compound & symmetry & system & theory & remark & result & measured \\
\hline
HfN (hafnium nitride) & P6$_3$/mmc & (10$\bar{1}$0) facet, slab thickness = 8.1 Å & r2SCAN meta-GGA & - & calculated bandgap energy 0.0 eV & bulk HfN (Fm-3m): band gap 0 eV (a metal, no gap) \\
VWC & P3m1 & - & r2SCAN meta-GGA & - & average volume per atom 12 Å³ per atom & - \\
Cu$_2$Ni & Fm$\bar{3}$m & - & SevenNet-l3i5 (machine-learned potential) & - & average volume per atom 14 Å³ per atom & - \\
AlGaO$_3$ & R3m & two-dimensional (2D) nanosheet, 1-layer & DFT-LDA & doubtful & ionisation energy 8.7 eV & - \\
columbite titanium dioxide (100) & - & slab thickness = 6.8 Å & Buckingham (force field) & - & surface energy γ 2.4 J/m2 & TiO2 (rutile, P42/mnm): mean surface energy 2.2 J/m² (anhydrous surface) \\
GeSiO4 & P2/c & neutral Ge vacancy, 24-atom cell & DFT (PBE) & - & average outward relaxation of the first-neighbor shell around the defect 0.087 Å; maximum host-atom displacement Δr$_{max}$ 0.170 Å & - \\
Hg$_5$Se$_4$Te (100) & I$\bar{4}$m2 & slab thickness = 8.8 Å & DFT (PBEsol) & - & ionisation energy 5.1 eV & - \\
CuPt-ordered GaInSb$_2$ & - & - & DFT-LDA & - & calculated highest occupied to lowest unoccupied eigenvalue gap 0.000 eV & - \\
CuSeS & Pmn2$_1$ & - & r2SCAN meta-GGA & - & density of states within about 0.4 eV of the Fermi energy 0.455 states/eV per atom & - \\
Sn$_2$GeSi (11$\bar{2}$0) & R3m & 6.4-Å-thick slab passivated with hydrogen & HSE06 hybrid DFT & - & calculated bandgap energy 1.8 eV & - \\
PbCdPd$_4$La$_2$ & P$\bar{3}$m1 & - & PET-MAD-S 1.6 (machine-learned potential) & - & polycrystalline shear modulus in the Voigt-Reuss-Hill approximation 25.45 GPa; Young's modulus (Voigt–Reuss–Hill average) 69.09 GPa; C11 120.6 GPa; C12 70.56 GPa; C13 60.47 GPa; C33 106.4 GPa & - \\
Al$_2$Sc$_3$N$_5$ & I4/mmm & - & r2SCAN meta-GGA & - & calculated bandgap energy 0.7 eV & - \\
GaAl5As4Sb2 & P1 & neutral As-on-Al antisite (site 3 of 5), 24-atom cell, from the pure elements & PET-OMAD-S (machine-learned potential) & - & formation energy 2.0 eV & - \\
AgLi$_2$ & R3m & - & DFT (PBE) & - & C13 14.86 GPa; C33 53.30 GPa; C44 7.79 GPa; Hill-averaged Poisson ratio 0.358; longitudinal acoustic velocity (polycrystalline average) 3.386 km s⁻¹; polycrystalline transverse sound velocity 1.594 km s⁻¹ & - \\
Zr$_2$CSn MAX phase & - & - & DFT (PBE) & - & density of states within about 0.2 eV of the Fermi energy 0.378 states/eV per atom & - \\
VSe (vanadium monoselenide) & - & thin (11$\bar{2}$0)-oriented layer, around 7 angstroms thick, outermost selenium swapped out for phosphorus & DFT (PBE) & - & magnetic moment 0.8 μ_B/atom & - \\
beta-gallium(II) sulfide & - & two-dimensional (2D) nanosheet, 1-layer & HSE06@PBE & - & ionisation energy 6.8 eV & GaS (P63/mmc): ionisation energy 6.5 eV (ultraviolet photoemission in ultrahigh vacuum) \\
anti-CdCl2-type diyttrium carbide (11$\bar{2}$0) & - & slab thickness = 5.3 Å & DFT-LDA & - & electron work function 3.1 eV & Y2C (R-3m): work function 2.9 eV (polycrystal, photoelectron spectroscopy) \\
MoSSe & Cm & - & DFT-LDA & - & calculated lowest direct band-gap energy E$_{dir}$ 1.361 eV & - \\
GaInS$_3$ (10$\bar{1}$0) & R32 & slab thickness = 3.7 Å & DFT (PBEsol) & - & ionisation energy 6.3 eV & - \\
CuAl2-type In$_2$Ag & - & - & DFT (PBE) & - & density of states within about 0.4 eV of the Fermi energy 0.385 states/eV per atom & - \\
AlGaCu$_2$O$_4$ & P$\bar{3}$m1 & neutral Ga-site vacancy, supercell of 32 atoms & AM05 & - & calculated maximum bandgap in the neighbourhood of the Fermi energy 1.518 eV; calculated highest occupied to lowest unoccupied eigenvalue gap 0.000 eV & undoped CuAl0.5Ga0.5O2 (alloy, R-3m): band gap 2.84 eV (optical absorption) \\
Al$_2$In$_3$AsSb$_4$ & R3m & - & DFT (PBEsol) & doubtful & density of states within about 0.2 eV of the Fermi energy 0.030 states/eV per atom & - \\
Cs$_2$BrI & P4/mmm & - & WC & - & average electron effective mass 0.29 mₑ & - \\
GaAl$_2$In$_3$N$_6$ & P31m & - & PBEsol+D3(BJ) & - & harmonic average of the effective mass of holes over crystal directions 0.374 mₑ & - \\
Al$_2$InGaP$_4$ (aluminum indium gallium phosphide) & No. 111 & - & PBE+D3 & - & average volume per atom 22 Å³ per atom & - \\
B1 lead sulfide (110) & - & slab thickness = 10.6 Å & r2SCAN meta-GGA & - & ionisation energy 4.5 eV & PbS (Fm-3m): ionisation energy 5 eV (photoemission threshold) \\
Bi$_2$LaLi (100) & P4/nmm & slab thickness = 4.5 Å & DFT (PBEsol) & - & electron affinity χ 3.9 eV & - \\
BiScSb$_2$Te$_6$ & - & Pb-on-Sb substitution (site 1 of 2) in a sheet, 1 of 4 replaced & WC & doubtful & electron work function 5.0 eV & - \\
TiMoS4 & P-6m2 & neutral Mo-on-Ti antisite, 24-atom cell, from the pure elements & DFT-LDA & doubtful: it includes the strain energy of another functional's geometry & formation energy 1.4 eV & - \\
PbSi4C4Sn & R3m & sheet, 1 layer & rev-vdW-DF2 & - & formation energy from the elements 0.0 eV atom⁻¹ & - \\
W$_2$HfGeO$_8$ & Immm & - & DFT (PBEsol) & - & theoretical density 9.409 g cm⁻³; average nearest-neighbour interatomic distance 1.950 Å; length of lattice vector a 5.907 Å; b-axis length 6.554 Å; unit-cell parameter c 6.809 Å; average distance from W to its 6 nearest neighbors 2.028 Å & - \\